Calculations on BeBr12Ta2Zr4 (P-1, No. 2) with r²SCAN+rVV10 yield a D_calc of 5.71 g/cm3, a decomposition energy ΔEd (compound minus competing phases) of 142 meV/atom and an E_coh of 4.50 eV per atom.
With HSE06 with spin-orbit coupling where it matters, averaged at 300 K, over all directions, we obtain for Cu2MgGeSe4 (I-4) (carriers: holes) a HSE06 mean hole effective mass mh* of 0.86 mₑ.
With r²SCAN+rVV10, we obtain for CdMgP4Si2 (Pc, No. 7) a V/N of 20.9 Å3/atom.
With PBEsol+DMFT at 600 K, paramagnetic, we obtain for FeWN2 (P63/mmc) (double counting: following, kelvin: 600) an energy gap from paramagnetic DMFT of 1.4 eV, a largest long-lived local moment of the paramagnet along a single axis from dynamical mean-field theory of 3.72 Bohr magnetons and a max. local √⟨m_z²⟩ (DMFT) of 3.76 Bohr magnetons.
Calculations on a V_S center in BeS2Sr (I-42d, No. 122) with the study of a defect in DD-RSH-CAM (in r²SCAN's lattice) yield an anion vacancy donor level below the conduction band minimum (DD-RSH-CAM) of 1.63 eV and a distance of the deepest charge transition level from the closer band edge, calculated with DD-RSH-CAM of 1.71 eV.
Calculations on GeO5Sr3 (P4/ncc, No. 130) with HSE06 yield a calculated smallest direct gap of 4.66 eV.
With HSE06, we obtain for ordered Li3Sb0.25As0.75 (Pm-3m, No. 221) a V/N of 14.9 Å3/atom.
Calculations on CuNi14CoTh16N32 (Cm) with r²SCAN yield a D_calc of 10.33 g/cm3, a decomposition energy ΔEd (compound minus competing phases) of 39 meV/atom, an E_coh of 6.09 eV per atom and a density of states at the Fermi level of 0.15 per eV per atom.
With r²SCAN+rVV10, we obtain for a (321) slab of As2Ba4Te (I-42d, No. 122) a surface formation energy of 0.64 J/m^2.
Calculations on a (11-20) slab of AlAsBe3Te3 (P3m1, No. 156) with r²SCAN+rVV10 yield a surface formation energy of 0.63 J/m^2.
With r²SCAN, we obtain for ThPt3 (P63/mmc) a formation enthalpy of -1.14 eV per atom.
Calculations on AgCu4Zr (F-43m, No. 216) with r²SCAN yield a formation enthalpy of -0.16 eV per atom.
Calculations on ClFMn (Pmmn, No. 59) with HSE06 yield a calculated smallest direct gap of 5.06 eV.
Calculations on a (110) slab of InLiMg2Te4 (Pmn2_1, No. 31) with r²SCAN+rVV10 yield a surface formation energy of 0.39 J/m^2.
With RPBE, we obtain for a (001) slab of MnN (P4, No. 75) a RPBE ΔE_ads(*H) of -0.79 eV, an energy of adsorption of OH (GGA-RPBE) of 0.38 eV and an E_ads(H) − E_ads(OH) (RPBE) of -1.16 eV.
Calculations on a (21-30) slab of AlLuO3 (P6_3/mmc, No. 194) with r²SCAN yield a surface formation energy of 1.26 J/m^2.
Calculations on Mo4N6Sc (P-31m, No. 162) with r²SCAN yield a D_calc of 7.25 g/cm3, a decomposition energy ΔEd (compound minus competing phases) of -16 meV/atom and an E_coh of 5.91 eV per atom.
With r²SCAN, we obtain for N5Ti3W (P3m1, No. 156) a formation enthalpy of -1.30 eV per atom.
With r²SCAN, we obtain for a (100) slab of FeGaO3 (C2/m, No. 12) a surface formation energy of 0.62 J/m^2.
With r²SCAN, we obtain for a neutral O vacancy in Ti2IrO6 (P42/mnm) (O-rich) a defect formation energy of 3.09 eV.
Calculations on ordered In1.5Al0.5O3 (Ia-3, No. 206) with HSE06 yield a calculated band gap of 3.14 eV.
With the study of a defect (r²SCAN, against HSE06's band edges), we obtain for F on O's site in CaTaO2N (P212121) an E_form (mid-gap Fermi level, growth conditions favoring the defect) of 0.05 eV.
With an estimate of Ce³⁺'s light (r²SCAN+U ΔSCF and a learned potential's force constants, scaled to measurement), we obtain for Ba2F3LuO2S4Si2 (P4/mmm, No. 123) an estimated photon energy of 5d → 4f emission from trivalent cerium of 2.47 eV.
With DD-RSH-CAM, we obtain for AlNaO2 (Pnma, No. 62) a calculated smallest vertical gap relative to the band gap Eg, both from DD-RSH-CAM of 0.00 eV.
With r²SCAN+rVV10, we obtain for Sr3(BO3)P (P63/mmc) a total magnetic moment per atom of 0.00 μB per atom.
Calculations on Ca2Ni7 (R-3m, No. 166) (elements: metals) with r²SCAN yield a lowest antisite pair formation energy of 2.45 eV.
Calculations on Ag2BiGa2Mg3Pt4 (I4/mmm, No. 139) with r²SCAN yield a D_calc of 11.38 g/cm3, an E_coh of 4.00 eV per atom and a density of states at the Fermi level of 0.345 per eV per atom.
With r²SCAN+rVV10, we obtain for AlCd2LiS6Zn2 (P2_1, No. 4) a V/N of 21.2 Å3/atom.
Calculations on LaO6RbTi2 (Pm-3m, No. 221) with r²SCAN+rVV10 yield a total magnetic moment per atom of 0.00 μB per atom.
Calculations on H3Lu6O12Y (P-6, No. 174) with r²SCAN yield a total magnetic moment per atom of 0.00 μB per atom.
Calculations on BaCaGa2GeO8Zn (Pc, No. 7) with a hybrid's calculation of manganese's light (HSE06 ΔSCF on r²SCAN+U's structure, scaled to measurement) yield a Mn²⁺ photoluminescence (PL) energy of 2.22 eV.
Calculations on Cu3PSe3S (Cm) with r²SCAN yield a V/N of 19.6 Å3/atom.